First-principles data

## Sr2RuHfO6 (I4/m, #87)
DFT-PBE results
density of states within about 0.2 eV of the Fermi level: 0.277 states/eV per atom
spin polarisation near the Fermi level: -98.71 %
largest spin moment on one atom: 1.462 μB

## NbTaCSi (R3m, #160), at 10 GPa
LAK results
density of states within about 0.2 eV of the Fermi level: 0.605 states/eV per atom
mean Fermi velocity: 5.313 10⁵ m/s

## gold (Fm-3m, #225)
revPBE results
density of states within about 0.2 eV of the Fermi level: 0.295 states/eV per atom
mean Fermi velocity: 13.26 10⁵ m/s
shear modulus (Hill average): 17.48 GPa
Young's modulus (Hill average): 50.11 GPa
elastic constant C11: 138.8 GPa
elastic constant C12: 118.0 GPa
measured: shear modulus = 27 GPa (approximate value), Young's modulus = 79 GPa (annealed), C11 = 186 GPa (fcc, single crystal, 298 K), C12 = 157 GPa (single crystal, 298 K, adiabatic)

## cubic Mn3Ga (Fm-3m, #225)
DFT-PBE results
density of states within about 0.2 eV of the Fermi level: 0.998 states/eV per atom
mean Fermi velocity: 1.533 10⁵ m/s
largest spin moment on one atom: 2.685 μB
measured: Mn3Ga (I4/mmm): ordered moment = 3 μB (powder, for Mn, neutron diffraction)

## NbReGe2Si2 (Cm, #8), +1% biaxial strain in the (001) plane, other dimensions held
DFT-PBEsol results
density of states within about 0.2 eV of the Fermi level: 0.258 states/eV per atom
energy relative to the unstrained cell: 3.966 meV/atom
mean in-plane stress, positive in tension: 4.546 GPa

## α-molybdenum diboride
DFT-PBEsol results
density of states within about 0.2 eV of the Fermi level: 0.495 states/eV per atom
mean Fermi velocity: 6.427 10⁵ m/s

## PdNiSi2 (P21/m, #11), +1% biaxial strain in the (001) plane
DFT-PBE results
density of states within about 0.2 eV of the Fermi level: 0.316 states/eV per atom
energy relative to the unstrained cell: 1.926 meV/atom
mean in-plane stress, positive in tension: 2.277 GPa

## zirconium(IV) telluride (P-3m1, #164)
r2SCAN+rVV10 results
density of states within about 0.2 eV of the Fermi level: 0.207 states/eV per atom
mean Fermi velocity: 4.002 10⁵ m/s

## Pt3PdSi4 (Pm, #6), +1.5% uniaxial strain along [100], other dimensions held
DFT-PBEsol results
density of states within about 0.2 eV of the Fermi level: 0.241 states/eV per atom
energy relative to the unstrained cell: 2.780 meV/atom
uniaxial stress, positive in tension: 3.960 GPa

## RuRhAl2 (P4/mmm), at 12 GPa
DFT (LDA) results
density of states within about 0.2 eV of the Fermi level: 0.386 states/eV per atom
mean Fermi velocity: 5.746 10⁵ m/s

## MnPt2CoB2 (Cm, #8)
revPBE results
density of states within about 0.2 eV of the Fermi level: 0.699 states/eV per atom
spin polarisation near the Fermi level: -28.50 %
largest spin moment on one atom: 3.067 μB

## MoBiF (P-6m2, #187), on the lattice of MoSbF
DFT-r2SCAN results
density of states within about 0.2 eV of the Fermi level: 0.736 states/eV per atom
spin polarisation near the Fermi level: 51.06 %
largest spin moment on one atom: 1.847 μB

## TiPtNi2Si4 (Pm, #6), -0.8% biaxial strain in the (001) plane
DFT-r2SCAN results
density of states within about 0.2 eV of the Fermi level: 0.295 states/eV per atom

## NbZn (P4/mmm, #123)
DFT-PBEsol results
density of states within about 0.2 eV of the Fermi level: 0.473 states/eV per atom
mean Fermi velocity: 6.102 10⁵ m/s
shear modulus (Hill average): 70.54 GPa
Young's modulus (Hill average): 184.8 GPa
elastic constant C11: 254.2 GPa
elastic constant C12: 113.4 GPa

## Zr2Si3C3Sn2 (P3m1)
WC results
density of states within about 0.2 eV of the Fermi level: 0.532 states/eV per atom

## dipotassium hexachlorotungstate (Fm-3m, #225), +1% biaxial strain in the (001) plane, other dimensions held
DFT-PBE results
density of states within about 0.2 eV of the Fermi level: 1.268 states/eV per atom
energy relative to the unstrained cell: 0.319 meV/atom
mean in-plane stress, positive in tension: 0.267 GPa